BaRhPt₃Au (No. 187) by r2SCAN -> volume per atom 19.5 A^3/atom
defect chalcopyrite CdAl₂S₄ (No. 82) by G0W0 from r²SCAN -> lowest direct QP gap from one-shot GW starting from r2SCAN 4.72 eV, minimum direct gap minus fundamental gap from G0W0 on top of r2SCAN 0.05 eV [experiment: optical gap 3.94 eV (assuming a direct transition, at 85 K, from optical transmittance and reflectance, on a single crystal)]
Cd(OH)F·H₂O (No. 8) by r²SCAN+D4 -> mass per unit volume 3.97 g/cm³, energy relative to competing phases 45 meV atom⁻¹
CaCo₂B₂ (No. 139) by a learned potential, at 300 K with vibrations, on a structure that the potential relaxed and DFT didn't -> mean atomic volume at T = 300 K from a machine-learned force field with lattice vibrations 12.59 A^3/atom
Ag₂MnGaTe₄ (No. 82) by r2SCAN -> volume per atom 30.8 A^3/atom
Ba3Ta2O8 (R-3m) by PBE -> calculated smallest direct gap 4.54 eV
CuMnTeO₆ (No. 34) by r²SCAN+U -> heat of formation -1.28 eV/atom
LaRh₂In (No. 225) by PBE -> mass per unit volume 9.53 g/cm³, energy relative to competing phases 60 meV atom⁻¹, atomization energy per atom 5.06 eV/atom, N(EF) 0.52 per eV per atom
Ba₂CoNbO₆ (No. 225), no spin by r²SCAN+U -> mass per unit volume 6.89 g/cm³
K₃CaMgSbO₆ (No. 5) by r2SCAN -> mass per unit volume 3.93 g/cm³, energy relative to competing phases 9 meV atom⁻¹, atomization energy per atom 4.34 eV/atom
brownmillerite Sr₂Fe₂O₅ (No. 46) by r²SCAN+U+rVV10 -> mass per unit volume 5.03 g/cm³, energy relative to competing phases -17 meV atom⁻¹
Cu2PtCl4F2 (C2/m) by r²SCAN+rVV10 -> modulus of rigidity 7 GPa, Young's modulus E 19 GPa
Tl₄CuTe₃ (No. 140) by r²SCAN+rVV10 -> magnetic moment per atom 0.00 μB per atom
Ba2AgUO6 (I4/mmm) by r²SCAN+U -> maximum local magnetic moment 0.43 Bohr magnetons, magnetic polarization J 0.00 T
RbInS₂ (No. 122) by r²SCAN+rVV10 -> mass per unit volume 3.73 g/cm³, energy relative to competing phases 49 meV atom⁻¹, atomization energy per atom 3.54 eV/atom
CaNiCo₃O₈ (No. 166) by r²SCAN+U -> heat of formation -1.38 eV/atom
KVCl₃ (No. 2) by HSE06 -> calculated Eg 4.37 eV
RbLiZnS₂ (No. 119) by HSEsol -> calculated smallest direct gap 3.69 eV, mass per unit volume 3.51 g/cm³, energy relative to competing phases -38 meV atom⁻¹
LiPdPtZn (No. 216) by r2SCAN -> modulus of rigidity 59 GPa, Young's modulus E 156 GPa
VFe₂BeAs (No. 129) by the learned potential PET-OMATPES, at its own relaxed structure and not DFT's -> MLFF-relaxed volume 12.13 A^3/atom, formation energy (MLIP relaxation, no DFT) -0.210 eV/atom, energy above hull after MLIP-only relaxation 110 meV atom⁻¹
CuNbS₂ (No. 187) by r2SCAN -> K0 109 GPa
CaAl₂O(BO₃)₂ (No. 167) by HSE06 -> magnetic moment per atom 0.00 μB per atom
calcite LuBO3 (R-3c), temperature: 1200 by PET-MAD corrected by r²SCAN -> mean αL (300–1200 K) from MD with a DFT-corrected interatomic potential 5.8 10⁻⁶/K, axial CTE anisotropy α_max − α_min (300–1200 K, MD with a DFT-corrected potential) 13.5 10⁻⁶/K, abs(mean αL) over 300–1200 K 5.8 10⁻⁶/K
Lu₁₀Mn₁₂CuC₁₈ (No. 217) by r2SCAN -> maximum local magnetic moment 1.73 Bohr magnetons, magnetic polarization J 0.00 T, absolute DOS spin polarization at EF 0.0 %, lowest energy among non-FM spin configurations, referenced to FM -140 meV per magnetic atom